r2SCAN gives Ag1 Co2 Ta1 in P4/mmm (cell parameters taken from TaRuCo2) an average electron speed at the Fermi level of 3.092 10⁵ m/s and a largest local spin magnetic moment μ_spin of 0.000 Bohr magnetons. PW91 gives hcp Pd in P63/mmc (remark: doubtful) an average electron speed at the Fermi level of 2.329 10⁵ m/s. WC gives Al2 Ir1 in P4/mmm (remark: doubtful) an average electron speed at the Fermi level of 8.379 10⁵ m/s. PW91 predicts that CdZn2Sn in F-43m has an average electron speed at the Fermi level of 10.68 10⁵ m/s. LAK gives CsCl-type RhIn in Pm-3m (remark: doubtful) an average electron speed at the Fermi level of 4.086 10⁵ m/s. PBE predicts that auricupride (Cu3Au) (remark: doubtful) has an average electron speed at the Fermi level of 8.622 10⁵ m/s. PBEsol predicts that Co1 Se1 in P63/mmc (-1.2% [0001] uniaxial strain) (remark: doubtful) has an average electron speed at the Fermi level of 3.313 10⁵ m/s. PBE gives α-MnTe in P63/mmc (-0.5% uniaxial strain along [1-100]) an average electron speed at the Fermi level of 2.914 10⁵ m/s, a largest local spin magnetic moment μ_spin of 3.854 Bohr magnetons, an E_strained − E_unstrained of 0.122 meV atom⁻¹ and a tension-positive uniaxial stress of -0.283 GPa. As measured, MnTe (P63/mmc) has an ordered moment of 4.62 μB (for Mn, at 2 K, by neutron diffraction, on a single crystal). LDA predicts that WNb2 in P-3m1 (+0.5% biaxial strain in the (0001) plane) (remark: doubtful) has an average electron speed at the Fermi level of 4.806 10⁵ m/s. PBEsol predicts that La3 Sc1 in Imm2 (+2.4% strain along the [010] axis, no transverse cell relaxation) has an average electron speed at the Fermi level of 2.110 10⁵ m/s, an E_strained − E_unstrained of 3.268 meV atom⁻¹ and a tension-positive uniaxial stress of 1.426 GPa. rev-vdW-DF2 predicts that B1 N2 Ni1 in P-6m2 (remark: doubtful) has an average electron speed at the Fermi level of 3.548 10⁵ m/s. WC predicts that YAlAs2 in P4/mmm (on the lattice of ScAlAs2) has an average electron speed at the Fermi level of 6.644 10⁵ m/s.